| Crystal | Symmetry | System | measured | Theory | Remark | Result |
|---|---|---|---|---|---|---|
| L10 PdZn | P4/mmm | under uniaxial strain of +2% in the [100] direction, other dimensions fixed | - | MACE-MPA-0 (machine-learned potential) | - | softest optical mode frequency at q = 0 (negative if unstable) 139.3 cm⁻¹ |
| TiVO4 | I-4m2 | - | - | PBE | - | softest optical mode frequency at q = 0 (negative if unstable) 52.69 cm⁻¹ |
| L11 PtAg | R-3m | - | - | EAM (force field) | - | Hill-averaged shear modulus GH 55.24 GPa; Hill-averaged Young's modulus 151.1 GPa; energy per atom referenced to the P63/mmc structure -1.84 meV atom⁻¹; Hill-averaged Poisson ratio 0.368; polycrystalline P-wave velocity 4.009 km/s; polycrystalline shear wave velocity 1.834 km/s |
| ordered GaTe0.5Se0.5 | R3m | at 2 gigapascals | - | MACE-MPA-0+D3(BJ) (machine-learned potential) | - | softest optical mode frequency at q = 0 (negative if unstable) 53.08 cm⁻¹ |
| TaTiSi2 | Pmc21 | lattice parameters set to ZrTiSi2 values | - | PBEsol | doubtful | Fermi-level density of states 0.489 states/eV per atom |
| CoNiCu | Imm2 | (100) biaxial strain, ε = +1.5% | - | SevenNet-l3i5 (machine-learned potential) | - | E_strain 6.452 meV atom⁻¹; mean in-plane normal stress in the tension-positive convention 6.217 GPa |
| 1T-PtSe2 | P-3m1 | +2.4% uniaxial strain along [1-100] | - | r²SCAN+D3(BJ)-ATM | doubtful: it relaxed to a cell whose proportions differ from the given one's by over 8% | mean density of states in a window of roughly ±0.2 eV centred on EF 0.116 states/eV per atom; E_strain 4.827 meV atom⁻¹; tension-positive uniaxial stress 2.981 GPa |
| LaAs (lanthanum monoarsenide) | F-43m | - | LaAs (Fm-3m): volume = 28.72 Å³/atom (diffraction) | SevenNet-0 (machine-learned potential) | - | volume per atom 39.0 Å³ per atom |
| ordered Hf0.25Ti0.75N | R-3m | - | - | GFN1-xTB (tight binding) | - | volume per atom 9.4 Å³ per atom |
| Mn6Ni2CN | P4/mmm | - | - | revPBE | - | computed energy band gap 0.00 eV |
| Fe3Co3Ga2C | P4mm | - | - | PBE | - | unit cell dimension a 3.753 angstrom; unit-cell parameter c 7.142 angstrom; calculated density 8.186 g/cm³; mean nearest-neighbor separation 2.177 angstrom; smallest first-neighbour distance of gallium 2.566 angstrom; longest Ga bond length in the first coordination shell 2.658 angstrom |
| AlBNAs | R3m | - | - | r²SCAN+rVV10 | - | volume per atom 12.7 Å³ per atom |
| ZnSiN2 (zinc silicon nitride) | R3m | - | - | PET-OMAD-S (machine-learned potential) | - | enthalpy of formation -0.63 eV atom⁻¹ |
| 1T-vanadous chloride | P-3m1 | - | - | PET-OMat-S+D3(BJ) (machine-learned potential) | not the ground state | Hill-averaged shear modulus GH 13.02 GPa; Hill-averaged Young's modulus 31.91 GPa; elastic stiffness c11 78.19 GPa; elastic stiffness c12 10.04 GPa; elastic stiffness c13 9.44 GPa; elastic stiffness c33 13.94 GPa |
| AgAlSeTe | Cc | - | - | HSE06@PBE | - | computed minimum vertical band gap 1.908 eV |
| B-Ta2O5 | C2/c | +1.2% biaxial strain in the (001) plane | - | SevenNet-0 (machine-learned potential) | - | E_strain 2.494 meV atom⁻¹; mean in-plane normal stress in the tension-positive convention 2.666 GPa |
| YScInN3 | P3m1 | - | - | PET-OMat-S (machine-learned potential) | - | softest optical mode frequency at q = 0 (negative if unstable) 99.25 cm⁻¹ |
| SnSSe | P-3m1 | -2.4% biaxial strain in the (0001) plane | - | r²SCAN+D3(BJ) | without LO-TO splitting | highest optical phonon frequency at Γ 350 cm⁻¹ |
| Dy2Mn12P7 | P-6 | - | - | PBE | - | volume per atom 12.8 Å³ per atom |
| BaPbS2 | R-3m | uniaxial [11-20] strain of -1% | - | PET-OMAD-S (machine-learned potential) | - | volume per atom 28.8 Å³ per atom |
| BiTe (bismuth monotelluride) | Fm-3m | (110) biaxial strain, ε = +1% | unstrained BiTe (tsumoite, P-3m1): density = 8.16 g/cm³ (natural mineral, directly measured) | PBE | - | calculated density 8.083 g/cm³; mean nearest-neighbor separation 3.245 angstrom; smallest first-neighbour distance of bismuth 3.245 angstrom; longest Bi bond length in the first coordination shell 3.285 angstrom; lattice strain Δd/d0 of the (110) planes -1.495 % |
| karrooite (magnesium dititanate) | - | [010]–[001] shear strain: +2.25% | - | GFN1-xTB (tight binding) | - | E_strain 0.982 meV atom⁻¹; τ_shear 1.408 GPa |
| PbGeSi10 | Cm | - | - | HSE06 | - | computed minimum vertical band gap 0.588 eV |
| ordered In0.75Ga0.25N | P63mc | - | - | vdW-DF-cx | doubtful: it includes the strain energy of another functional's geometry | enthalpy of formation -0.26 eV atom⁻¹ |
| Sb2Se2Te | R-3m | +2% biaxial strain in the (0001) plane | unstrained Sb2Se2Te (R3m): volume = 28.79 Å³/atom (diffraction) | PBE+D3(BJ) | - | volume per atom 28.3 Å³ per atom |
| ordered Ga0.125Sc0.875N | Pmm2 | - | - | SevenNet-0 (machine-learned potential) | - | Hill-averaged shear modulus GH 49.77 GPa; Hill-averaged Young's modulus 134.0 GPa; Hill-averaged Poisson ratio 0.346; polycrystalline P-wave velocity 7.676 km/s; polycrystalline shear wave velocity 3.721 km/s; ΘD (elastic) 512.5 K |
| α-cristobalite silicon(IV) oxide | P41212 | uniaxial [001] strain of -1% | - | non-SCC DFTB (tight binding) | - | E_strain 0.155 meV atom⁻¹; tension-positive uniaxial stress -0.368 GPa |
| V4AlSe8 | F-43m | lattice parameters set to V4AlS8 values | - | r2SCAN | - | mean density of states in a window of roughly ±0.4 eV centred on EF 0.150 states/eV per atom; largest on-site spin moment 1.284 μ_B |
| Na3YBr6 (sodium yttrium bromide) | Fm-3m | - | - | MS2 | - | computed energy band gap 3.65 eV |
| RuIrO4 | P-421m | (110) biaxial strain, ε = +3% | - | r2SCAN | - | volume per atom 11.1 Å³ per atom |
| TiW4 | Fmmm | +1.6% biaxial strain in the (001) plane | - | PBEsol | - | unit cell dimension a 3.196 angstrom; length of lattice vector b 4.550 angstrom; unit-cell parameter c 21.98 angstrom; calculated density 16.28 g/cm³; mean nearest-neighbor separation 2.713 angstrom; smallest first-neighbour distance of tungsten 2.709 angstrom |
| Ti5Al2C3 | R-3m | under uniaxial strain of +1% in the [0001] direction, other dimensions fixed | - | PBE | - | mean density of states in a window of roughly ±0.2 eV centred on EF 0.324 states/eV per atom; E_strain 1.165 meV atom⁻¹; tension-positive uniaxial stress 2.762 GPa |